L12 ZrPt3 (Pm-3m, no. 221)
functional: HSE
wavenumber of the lowest-lying optical phonon at the Brillouin zone centre (negative if imaginary): 115.3 1/cm

Al1 As5 Ga4 (R3m, no. 160)
functional: GGA-PBEsol
wavenumber of the lowest-lying optical phonon at the Brillouin zone centre (negative if imaginary): 42.90 1/cm

Au3 W2 Zn1 (P4/mmm, no. 123)
functional: GGA-PBEsol
(ρλ)_ab: 6.651 10⁻¹⁶ Ω m²
c-axis resistivity–mean free path product: 21.55 10⁻¹⁶ Ω m²
Voigt-Reuss-Hill Poisson ratio ν_VRH: 0.377
speed of sound (longitudinal, polycrystalline): 4.009 km/s
polycrystalline transverse sound velocity: 1.780 km/s
ΘD (elastic): 238.5 K

Ag2 O1 (Cmcm, no. 63)
functional: HSEsol
volume: 15.5 Å^3/atom
expt.: Ag2 O1 (Pn-3m): volume = 17.50 Å³/atom (diffraction)